Computed values

| Formula | Symmetry | Case | lab value | Method | Remark | Result |
|---|---|---|---|---|---|---|
| CeAg2Ga2 | I4/mmm | - | - | revPBE | - | net moment 0.1 μB per atom |
| TaAu₃S₂Te₂ | #35 | -2.4% (010) biaxial strain | - | r2SCAN | - | hole mass (harmonic mean over directions) 0.323 m_e; energy relative to the unstrained cell 7.976 meV/atom; mean in-plane stress, positive in tension -1.975 GPa |
| SiO₂ (silica) | #180 | strained +1.5% in shear between [11̄00] and [112̄0] | - | non-SCC DFTB (tight binding) | - | energy relative to the unstrained cell 0.508 meV/atom; shear stress 0.838 GPa |
| wurtzite AlSb | P63mc | at 0.5 GPa | AlSb (F-43m) at ambient pressure: bulk modulus 58.2 GPa | MACE-MPA-0 (machine-learned potential) | - | bulk modulus 54 GPa |
| NaCl-type silver fluoride | - | - | - | LDA | - | mean Fermi velocity 2.225 10⁵ m/s |
| ordered MgSe₀.₂₅Te₀.₇₅ | #156 | - | - | PBEsol | - | lowest optical phonon at the zone centre (negative if imaginary) 29.51 cm⁻¹ |
| rocksalt scandium nitride | - | - | bulk modulus 221 GPa (powder, synchrotron XRD in a diamond anvil cell to 53.9 GPa) | LDA | - | bulk modulus 219 GPa |
| ZnPt | #194 | at the lattice parameters of PtSn | - | revTPSS | - | mean Fermi velocity 4.944 10⁵ m/s |
| PtSr₂SeO₆ | #87 | - | - | PBEsol | doubtful: it includes the strain energy of another functional's geometry | energy of formation -1.6 eV per atom |
| AuCu₂Ag | #156 | +1.2% (101̄0) biaxial strain | - | revPBE | - | density of states within about 0.2 eV of the Fermi level 0.303 states/eV per atom; mean Fermi velocity 11.07 10⁵ m/s; mean in-plane stress, positive in tension 1.627 GPa |
| HfTa2Si6 | C222 | - | - | PBE | - | density 8.648 g/cm³; mean distance to the nearest neighbour 2.604 Å; lattice constant a 4.869 Å; lattice constant b 8.375 Å; lattice constant c 6.676 Å; mean distance from the Hf site to its 10 nearest neighbours 2.748 Å |
| V₃Nb₂TaN₆ | #6 | [010] axis strained uniaxially by -3% | - | PBEsol | - | longest distance from Nb to its first shell of neighbours 2.237 Å; mean transverse strain 0.650 % |
| Al₂GaSb₃ | #156 | +2.4% (101̄0) biaxial strain | - | PET-OMAD-S+D3(BJ) (machine-learned potential) | - | volume 29 Å³ per atom |
| SnSi₂O₆ | #21 | - | - | HSE06@PBE | - | theoretical smallest direct gap 4.989 eV |
| ScMgS₂I | #119 | -0.75% (001) biaxial strain | - | r2SCAN | - | volume 27 Å³ per atom |
| BiLi₂SbF₁₂ | #2 | - | - | PET-MAD-S 1.6 (machine-learned potential) | - | shear modulus (Hill average) 19.74 GPa; Young's modulus (Hill average) 44.39 GPa; Poisson's ratio (Hill average) 0.124; longitudinal speed of sound in a polycrystal 3.165 km/s; transverse speed of sound in a polycrystal 2.073 km/s; elastic Debye temperature 288.1 K |
| FeCo2O4 | Fd-3m | - | saturation moment per atom 0.143 μB (spinel) | PBE | - | net moment 0.6 μB per atom |
| anatase-type zirconia | - | - | ZrO2 (P21/c): band gap 5.5 eV | PBEsol | - | theoretical band gap 3.8 eV |
| FeMn₅Ge₂ | #38 | - | - | PET-OMat-S (machine-learned potential) | without LO-TO splitting | top optical phonon 288 cm⁻¹ |
| VTaO₅ | #10 | - | - | PBEsol | - | theoretical band gap 0.5 eV |
| ordered PtGe₀.₂₅Si₀.₇₅ | #36 | - | - | PBE | - | volume 16 Å³ per atom |
| LaYLu2O6 | Pm | -1% uniaxial strain along [100] | - | revPBE | - | hole mass (harmonic mean over directions) 1.127 m_e |
| Al₂SSe₂ | #156 | P = 3 GPa | - | r²SCAN+rVV10 | - | volume 19 Å³ per atom |
| NbW5 | Cmmm | - | - | LDA | - | density 17.80 g/cm³; mean distance to the nearest neighbour 2.718 Å; lattice constant a 3.157 Å; lattice constant b 13.40 Å; lattice constant c 4.466 Å; mean distance from the W site to its 8 nearest neighbours 2.732 Å |
| Zn₄SnO₅ | #160 | - | - | PBE | - | energy of formation -1.3 eV per atom |
| NaBiS₂ (sodium bismuth sulfide) | #141 | under biaxial strain of +3% in the (001) plane, other dimensions fixed | NaBiS2 (alloy, Fm-3m): band gap 1.4 eV (nanostructure, optical absorption) | rVV10 | - | theoretical band gap 0.9 eV |
| FeCu₃Na₄F₁₂ | #38 | - | - | PBE+U | - | volume 13 Å³ per atom |
| Al₄GeSiS₁₀ | #31 | under biaxial strain of +1.6% in the (001) plane, other dimensions fixed | - | PBE | - | mean distance to the nearest neighbour 2.240 Å; shortest distance from Al to its first shell of neighbours 2.256 Å; longest distance from Al to its first shell of neighbours 2.650 Å |
| Hf3ZrN2 | Amm2 | at 20 GPa | - | TPSS | - | density of states within about 0.2 eV of the Fermi level 0.415 states/eV per atom |
| Cd₈SSe₄Te₃ | #156 | - | - | PBE | - | lattice constant a 4.473 Å; lattice constant c 29.25 Å; density 5.342 g/cm³; mean distance to the nearest neighbour 2.707 Å; shortest distance from Cd to its first shell of neighbours 2.569 Å; longest distance from Cd to its first shell of neighbours 2.868 Å |
| P (phosphorus) | #64 | +2.4% (010) biaxial strain | - | optB86b-vdW | - | density of states within about 0.2 eV of the Fermi level 0.019 states/eV per atom; energy relative to the unstrained cell 10.13 meV/atom; mean in-plane stress, positive in tension 3.433 GPa |
| KAs₄O₆I | #191 | - | - | LDA | - | theoretical band gap 2.2 eV |